Calculated properties

At the DFT-LDA level, a free-standing 2D crystal of PbBr2 (Pnma) (3 layers) (remark: doubtful) shows a harmonic mean of the directional hole effective masses of 1.183 mₑ.
According to DFT (PBEsol), ZnSiN2 (P3m1) has a harmonic mean of the directional hole effective masses of 0.619 mₑ, a G_Hill of 94.31 GPa, a VRH-averaged elastic modulus E of 241.6 GPa, a C11 of 319.3 GPa and a C12 of 125.3 GPa.
At the DFT (PBE) level, Pb2ZrTiO6 (Amm2) (remark: doubtful) shows a harmonic mean of the directional hole effective masses of 0.613 mₑ.
According to DFT (PBEsol), MgZnGa3AlO8 (R3m) (remark: doubtful) has a harmonic mean of the directional hole effective masses of 2.721 mₑ.
At the r2SCAN+D4 level, a free-standing 2D crystal of H4MgCdO4 (C2/m) (1 layer) (remark: doubtful) shows a harmonic mean of the directional hole effective masses of 1.208 mₑ.
At the rSCAN level, Ca4Bi2O (I4/mmm) shows a harmonic mean of the directional hole effective masses of 0.218 mₑ.
At the DFT (PBEsol) level, HfTiS4 (Pc) (remark: doubtful: the gap is so narrow that the bands may be inverted) shows a harmonic mean of the directional hole effective masses of 0.359 mₑ.
According to PBE+U, Ti2GeO6 (C2) (remark: doubtful) has a harmonic mean of the directional hole effective masses of 2.825 mₑ.
According to AM05, GaIn2AsP2 (Cc) has a harmonic mean of the directional hole effective masses of 0.119 mₑ.
At the r2SCAN meta-GGA level, ZrHf3O8 (I-42m) (remark: doubtful) shows a harmonic mean of the directional hole effective masses of 1.213 mₑ.
According to PBE+D3(BJ), a free-standing 2D crystal of HfSSe (P3m1) (5 layers) has a harmonic mean of the directional hole effective masses of 0.214 mₑ.
At the DFT (PBEsol) level, TiSiN2O (Cm) shows a harmonic mean of the directional hole effective masses of 1.345 mₑ.
At the PBE+D3 level, Ge2CO2 (I-4m2) (remark: doubtful: differences from other cells or methods may come from unequal k-meshes, smearings or other settings) shows a harmonic mean of the directional hole effective masses of 0.697 mₑ.
At the DFT (PBE) level, InScO3 (C2/m) shows a harmonic mean of the directional hole effective masses of 2.829 mₑ.
At the DFT (PBEsol) level, Nb2LuYO8 (P1) (remark: doubtful) shows a harmonic mean of the directional hole effective masses of 2.401 mₑ.
According to DFT (PBEsol), AlIn4P3As2 (R3m) has a harmonic mean of the directional hole effective masses of 0.087 mₑ.
At the DFT (PBE) level, Al6As5P (P31m) shows a harmonic mean of the directional hole effective masses of 0.298 mₑ, a G_Hill of 39.49 GPa, a VRH-averaged elastic modulus E of 99.69 GPa, a highest Γ-point phonon frequency of the simulation cell of 397.0 cm-1 and a mixing enthalpy with respect to P63mc AlP and P63mc AlAs of 2.317 meV atom⁻¹.
According to DFT (PBEsol), TiHfSr2O6 (I4/m) (remark: doubtful) has a harmonic mean of the directional hole effective masses of 1.783 mₑ.
At the DFT (PBE) level, Au4BrCl3 (Imm2) shows a harmonic mean of the directional hole effective masses of 0.671 mₑ and a mixing enthalpy with respect to I41/amd AuCl and I41/amd AuBr of 0.287 meV atom⁻¹.
According to DFT (PBE), Nb2Sc2Sr3BaO12 (P4mm) (remark: doubtful) has a harmonic mean of the directional hole effective masses of 1.523 mₑ.
At the PBE+D3(BJ) level, a free-standing 2D crystal of InS (P6_3/mmc) (3 layers) shows a harmonic mean of the directional hole effective masses of 3.528 mₑ.
According to DFT (PBEsol), Cs2Rb2IrCuC4 (P3m1) has a harmonic mean of the directional hole effective masses of 0.641 mₑ and a mixing enthalpy with respect to P-3m1 Rb4IrCuC4 and P-3m1 Cs4IrCuC4 of 4.725 meV atom⁻¹.
At the DFT (PBEsol) level, HfSnS4 (P21) shows a harmonic mean of the directional hole effective masses of 1.129 mₑ, a G_Hill of 29.71 GPa, a VRH-averaged elastic modulus E of 79.39 GPa, a Poisson's ratio from the Hill-averaged bulk and shear moduli of 0.336 and a speed of sound (longitudinal, polycrystalline) of 4.650 km s⁻¹.
At the vdW-DF level, 3R-WS2 (R3m) shows a harmonic mean of the directional hole effective masses of 0.784 mₑ. Measurements on WS2 (single layer, P63/mmc) find a hole mass of 0.39 m_e (monolayer, film, 300 K, parabolic fit of ARPES bands).
According to rev-vdW-DF2, a free-standing 2D crystal of MoSeTe (P3m1) (2 layers) (remark: doubtful) has a harmonic mean of the directional hole effective masses of 1.777 mₑ.
At the DFT-LDA level, a sheet of InTe (R3m) (2 layers) shows a harmonic mean of the directional hole effective masses of 1.062 mₑ.
At the r2SCAN+D3(BJ) level, AgNa3Sb4Se7S (Cm) shows a harmonic mean of the directional hole effective masses of 0.537 mₑ.
According to DFT (PBEsol), MgCaSr2F8 (I4/mmm) has a harmonic mean of the directional hole effective masses of 2.284 mₑ.
According to optB88-vdW, a free-standing 2D crystal of MoWSSe3 (Cm) (1 layer) (remark: doubtful) has a harmonic mean of the directional hole effective masses of 0.566 mₑ.
At the AM05 level, SnHfO4 (Pmma) shows a harmonic mean of the directional hole effective masses of 3.844 mₑ.
At the PBEsol+D3 level, Cd2I3Cl (R-3m) (remark: doubtful) shows a harmonic mean of the directional hole effective masses of 0.866 mₑ.
At the PBE+D3 level, a free-standing 2D crystal of BiSbTe3 (R3m) (2 layers) shows a harmonic mean of the directional hole effective masses of 0.233 mₑ.